Simulation summary

Compound, Space group, System, Functional, Aggregate compressional wave velocity VP [km/s], Shear sound speed (polycrystalline) [km/s], θD from elastic constants [K], measured
CaTl3, "Pm-3m, cubic", -, PET-OMAD-S (machine-learned potential), 2.403, 1.250, 138.9, -
MoRu2Al, "Fm-3m, cubic", -, MACE-MPA-0 (machine-learned potential), 6.243, 2.769, 383.4, -
Re3Ga, "Pm-3n, cubic", -, PET-OMAD-S (machine-learned potential), 4.678, 2.077, 287.0, -
rhodium (Rh), "Fm-3m, cubic", P = 5 GPa, PET-OMAD-S (machine-learned potential), 6.617, 3.845, 537.0, "Rh (Fm-3m) at ambient pressure: transverse speed of sound = 3.64 km/s (polycrystal), Debye temperature = 480 K (0 K); Rh (fcc, Fm-3m) at ambient pressure: longitudinal speed of sound = 6194 m/s"
YTi3N4, "Pm-3m, cubic", -, DFT-PBE, 8.962, 5.372, 798.1, -
HfSiC2, P3m1, -1.6% uniaxial strain along [1-100], DFT-PBEsol, 5.862, 2.830, 403.1, -
YScGaN3, "P3m1, trigonal", (0001) plane strained biaxially by -1.5%, DFT-PBEsol, 7.551, 3.984, 590.6, -
ScInN2, "P4/mmm, tetragonal", strained +3.6% in shear between [001] and [110], DFT-PBEsol, 7.363, 4.289, 620.9, -
half-Heusler TiPtSn, -, -, PET-OMAD-S (machine-learned potential), 4.579, 2.309, 286.8, -
YZrB4, "Pmmm, orthorhombic", -, DFT-PBEsol, 9.165, 5.953, 876.6, -
TiRuAl, I4mm, -, DFT-PBEsol, 6.460, 3.439, 469.7, -
CdO, Fm-3m, -, DFT-PBEsol, 5.063, 2.426, 345.4, "Debye temperature = 255 K (NaCl structure, diffraction, neutral-atom scattering factors, X-ray Debye-Waller factors)"